Simulation summary

Rh / GGA-PBEsol / Poisson's ratio νH in the Hill approximation 0.254 / speed of sound (longitudinal, polycrystalline) 6.468 km/s / vt (polycrystal) 3.712 km/s / elastic Debye temperature θD 515.7 K; vs experimental value: Poisson's ratio 0.26 (fcc), longitudinal speed of sound 6190 m/s (fcc, 293 K), transverse speed of sound 3.64 km/s, Debye temperature 480 K (0 K)
Mg2SnGe5O8 in Pm, No. 6 / GGA-PBEsol / mean bond length at the Sn site for 4-fold coordination 2.241 Å / mean bond length at the Ge site for 4-fold coordination 2.077 Å
clinopyroxene MgGeO3(001) in C2/c, No. 15, 5.1 Å film / PW91 / computed minimum direct band gap 2.956 eV; vs experimental value: bulk MgGeO3 (Pbca): optical gap 5.68 eV (polycrystal, 295 K, diffuse reflectance)
CoFe, thin (001)-oriented layer, about 8 Å thick ({110} on the underlying cubic axes), with Ru for the outermost Fe / r²SCAN / WF 4.89 eV
TaInS2(11-20) in P-6m2, No. 187, 10.0 Å film / GGA-PBE / mean NN distance 2.550 Å / geometric slab thickness excluding atomic radii 8.546 Å / closest atom–atom distance 2.342 Å
ScAl2N3(0001) in P-3m1, No. 164, 12.7 Å film / GGA-PBEsol (remark: doubtful: it includes the strain energy of another functional's geometry) / surface energy per unit area 0.90 J/m²
HfZrN2(100) in Pmmn, No. 59, 7.9 Å film / GGA-PBEsol / mean NN distance 2.154 Å / geometric slab thickness excluding atomic radii 6.271 Å / closest atom–atom distance 2.069 Å
LiSr2Ge3 in Pnnm / GGA-PBEsol / atomic volume 24.6 Å3/atom
SnGeTe2 in P4/mmm, (110) surface, 9.1 Å film / GGA-PBEsol / mean NN distance 2.934 Å / geometric slab thickness excluding atomic radii 6.114 Å / closest atom–atom distance 2.788 Å
SrCaAu4O8 in I-4, Cl substituting for O (site 2 of 2), 6.25% Cl / GGA-PBEsol (remark: doubtful: the moment doesn't fit the electron count, so bands are partly filled on this k-mesh) / total magnetization of the cell 0.811 Bohr magnetons / highest spin moment of any atom 0.167 Bohr magnetons
SnGeSSe3, Al replacing Ge (Al_{Ge}) in a sheet, 25% Al / LAK (remark: doubtful) / WF 6.21 eV
InGa3Al2P2As4 in Pm / PET-MAD-S 1.6 (machine-learned potential) / formation energy from the elements -0.51 eV/atom
GeSc2SeTe3(100) in Imm2, No. 44, 14.3 Å film / GGA-PBEsol / computed energy gap 0.33 eV
InAs, thin (110)-oriented layer, about 9 Å thick, with P for the outermost As / PBE0@PBE / E_vac − E_VBM 5.82 eV
W3MoSe6Te2 in P3m1, No. 156, Sb replacing Se (Sb_{Se}) (site 1 of 6), 1 in 18 / r2SCAN+rVV10 / computed E_LUMO − E_HOMO 0.000 eV
Y3C2Br in P-3m1, No. 164 / LDA / bulk modulus K 96 GPa
In2BrI(110) in Amm2, No. 38, 9.8 Å film / GGA-PBEsol / mean NN distance 3.036 Å / geometric slab thickness excluding atomic radii 8.296 Å / closest atom–atom distance 2.896 Å
trigonal Te in P3221, (10-11) surface, 11.6 Å film / LDA / surface energy per unit area 0.43 J/m²
MgCdCl4 in C2/m, sheet, 2 layers / MACE-MPA-0+D3(BJ) (machine-learned potential) / cleavage energy 0.22 J/m²
SiGe5N8 in I-4, No. 82 / r2SCAN+rVV10 (remark: doubtful) / reciprocal of the direction-averaged inverse hole effective mass 1.429 m_0
Mo3AlC2 MAX phase / LDA / density of states within about 0.4 eV of the Fermi energy 0.735 states/eV per atom
GeSe, Te substituting for Se in a sheet, 1 in 18 / LDA / E_vac − E_VBM 4.78 eV
YScTa2O8 in P2, No. 3 / MACE-MPA-0 (machine-learned potential) / bulk modulus K 145 GPa
GaInO3(0001) in R-3, No. 148, 4.7 Å film / LDA (remark: doubtful: it includes the strain energy of another functional's geometry) / surface energy per unit area 1.51 J/m²
CoAl2 in I4/mmm / r²SCAN / formation energy from the elements -0.37 eV/atom
SrZrAl2Ge2 in Imm2, No. 44 / PET-OMAD-S (machine-learned potential) (remark: without LO-TO splitting) / highest phonon wavenumber at q = 0 (without LO–TO splitting) 435 cm^-1
tetragonal rutile SnO2, neutral interstitial F (F_{i}), 24-atom cell / LDA / computed widest band gap in the vicinity of the Fermi level 0.353 eV / computed E_LUMO − E_HOMO 0.353 eV; vs experimental value: undoped SnO2 (P42/mnm): band gap 3.62 eV (300 K)
GePbCSn(11-20) in P3m1, No. 156, 4.0 Å film / GGA-PBEsol / EA 4.05 eV
HgZnTe2 in P3m1, (11-20) surface, 6.8 Å film / GGA-PBEsol (remark: doubtful: it includes the strain energy of another functional's geometry) / surface energy per unit area 0.20 J/m²
rutile GeO2, Al replacing Ge (Al_{Ge}), 1 in 8 / GGA-PBEsol / a-axis lattice constant 4.426 Å / lattice parameter c 2.880 Å / avg. dopant–NN distance (6 neighbors) 1.897 Å / relative change in volume per atom -0.235 %
Te11Se in C2 / PBE+D3(BJ) / computed energy gap 0.00 eV
chalcopyrite CuAlTe2(110), 10.8 Å film / GGA-PBE / surface energy per unit area 0.32 J/m²